gallium aluminum arsenide (Ga$_2$AlAs$_3$) (I$\bar{4}$m2), lattice parameters set to Ga$_2$AlP$_3$ values | GW (G0W0 from r2SCAN) | calculated smallest direct gap: 2.138 eV
Li$_4$Cs$_2$AsSb (Pmm2) | hybrid DFT (HSE06) | calculated smallest direct gap: 1.250 eV
GeSi$_2$ (P$\bar{3}$m1), 0.5 GPa | DFT (r2SCAN) | calculated smallest direct gap: 1.543 eV
YHOSe (P2$_1$/m), -3% equibiaxial strain in (001) | mBJ | calculated smallest direct gap: 3.455 eV
Ruddlesden-Popper Sr2TiO4 (I4/mmm), +1% biaxial strain in the (110) plane | DSH | calculated smallest direct gap: 4.912 eV
Al$_3$GaP$_2$As$_2$ (Amm2), 4 GPa | hybrid DFT (HSE06) | calculated smallest direct gap: 2.089 eV
NaAsS$_2$ (R$\bar{3}$m) | hybrid DFT (HSE06) | calculated smallest direct gap: 2.312 eV; vs experiment: NaAsS2 (P21/c): band gap = 2.23 eV
t-selenium, (10$\bar{1}$0) biaxial strain, ε$_∥$ = -2.25%, ε$_⊥$ = 0 | vdW-DF2 | calculated smallest direct gap: 1.000 eV; vs experiment: unstrained Se (P3221): smallest direct gap = 1.95 eV (at an unstated temperature)